Al3PAs2 in P3m1, at 2 GPa by GGA-PBEsol → lattice constant a 3.934 Å, c lattice constant 9.639 Å, D$_{calc}$ 3.365 g/cm^3, mean nearest-neighbour (NN) spacing 2.393 Å, smallest first-neighbour distance of arsenic 2.422 Å, longest As bond length in the first coordination shell 2.438 Å
Mo2Se3Te in P3m1, +1.2% uniaxial strain along [11-20] by PBE+D3(BJ) → ΔE vs. the undeformed cell 1.381 meV/atom, σ (uniaxial, tension positive) 1.845 GPa
GaSc$_3$Cu$_2$O$_8$ in No. 166 by PBEsol+U → total magnetic moment per atom 0.1 Bohr magnetons per atom
trirutile-type magnesium tantalate, pressure: 16 GPa by GGA-PBEsol → electron effective mass 1.31 mₑ
InPd in No. 221 by PET-MAD-S 1.6 (machine-learned potential) (remark: without LO-TO splitting) → highest-frequency Γ mode without LO–TO splitting 133 cm⁻¹
Co$_4$MgS$_6$ in No. 148 by GGA-PBEsol → D(E) averaged from about 0.4 eV below to about 0.4 eV above E$_F$ 0.549 states/eV per atom
Ni$_2$Co$_5$Fe$_9$ in No. 123, -3.6% strain along the [100] axis, no transverse cell relaxation by GGA-PBEsol (remark: doubtful) → ΔE vs. the undeformed cell 12.56 meV/atom
MoW$_6$ in No. 69 by PET-OMat-S (machine-learned potential) → lowest zone-center optical phonon frequency (negative if imaginary) 56.74 cm⁻¹
zirconium nitride chloride, nanosheet, +1.2% equibiaxial in-plane strain by revPBE → electron affinity 4.7 eV
Ni$_3$Pt$_3$CoFe in No. 25 by PET-OMat-S (machine-learned potential) (remark: without LO-TO splitting) → highest-frequency Γ mode without LO–TO splitting 244 cm⁻¹
Al$_2$YLaO$_6$ in No. 155, under biaxial strain of +1.6% in the (0001) plane by GGA-PBEsol → ΔE vs. the undeformed cell 7.439 meV/atom, mean in-plane stress (negative in compression) 7.068 GPa
Pb$_2$TiBeSr in No. 129, under biaxial strain of -1.5% in the (001) plane by MS2 (remark: doubtful) → total magnetic moment per atom 0.4 Bohr magnetons per atom
TiNiNa$_2$O$_4$ in No. 10, under biaxial strain of +0.75% in the (100) plane by GGA-PBE (remark: doubtful) → electron effective mass 1.85 mₑ
VMn$_3$Na$_2$O$_8$ in No. 166 by r²SCAN → total magnetic moment per atom 0.9 Bohr magnetons per atom
vacancy-ordered double perovskite cesium tin(IV) chloride, -3% equibiaxial strain in (001), other strain components zero by HSE06@PBE → calculated VBM–CBM gap 3.8 eV [experiment: unstrained Cs2SnCl6 (vacancy-ordered double perovskite, Fm-3m): band gap 3.9 eV]
AsInS$_2$Te in No. 44 by GGA-PBEsol (remark: doubtful: it includes the strain energy of another functional's geometry) → ΔE$_f$ -0.1 eV/atom
tetragonal bismuth oxide bromide, [100] axis strained uniaxially by +0.75% by MACE-MPA-0+D3(BJ) (machine-learned potential) → volume 21 Å^3/atom [experiment: unstrained BiOBr (P4/nmm): volume 20.64 Å³/atom (diffraction)]
HfMoN2 in Pnnm, -0.5% uniaxial strain along [010] by GGA-PBEsol → lattice constant a 5.033 Å, cell parameter along the b axis 5.707 Å, c lattice constant 2.973 Å, D$_{calc}$ 11.76 g/cm^3, mean nearest-neighbour (NN) spacing 2.214 Å, smallest first-neighbour distance of nitrogen 2.213 Å
V$_4$NbC$_3$ in No. 194, pressure: 5 GPa by WC → D(E) averaged from about 0.4 eV below to about 0.4 eV above E$_F$ 0.616 states/eV per atom
AlGa$_3$InP$_5$ in No. 160 by LDA → hole effective mass m$_h$* harmonically averaged over directions 0.244 mₑ
TaNb2P3 in P-3m1 by MACE-MPA-0 (machine-learned potential) → volume 15 Å^3/atom
CuNi in No. 221 by EAM (force field) → energy difference ΔE with respect to the P4/nmm phase 55.57 meV/atom
wurtzite GaN in P63mc, +2.4% biaxial strain in the (10-10) plane, other dimensions held by GW (G0W0@PBEsol) → calculated E$_g$^dir 2.311 eV [experiment: unstrained GaN (P63mc): band gap 3.36 eV (300 K, direct)]
wurtzite CuCl in P63mc by B3PW91 → calculated VBM–CBM gap 2.1 eV [experiment: CuCl (F-43m): band gap 3.4 eV]